DFT (PBE) run on FeLiPO4 (#63) finished: atomic volume = 10.3 Å³ per atom; vs experiment: FeLiPO4 (Pnma): volume = 10.41 Å³/atom (diffraction)
r2SCAN+rVV10 run on LaTlSe2 (#166) finished: atomic volume = 31.7 Å³ per atom
r2SCAN meta-GGA run on TlAgTe (Pnma) finished: atomic volume = 28.5 Å³ per atom; vs experiment: volume = 27.44 Å³/atom (diffraction)
r2SCAN+rVV10 run on HfGaSe3 (#156) finished: atomic volume = 25.1 Å³ per atom
r2SCAN+rVV10 run on GdCsGeS4 (#4) finished: atomic volume = 27.4 Å³ per atom
r2SCAN meta-GGA run on BiCaF7 (#15) finished: atomic volume = 14.2 Å³ per atom
r2SCAN meta-GGA run on Hg2AgTlTe4 (#121) finished: atomic volume = 35.4 Å³ per atom
r2SCAN meta-GGA run on NaSiBO4 (P63) finished: atomic volume = 10.3 Å³ per atom; vs experiment: volume = 10.25 Å³/atom (diffraction)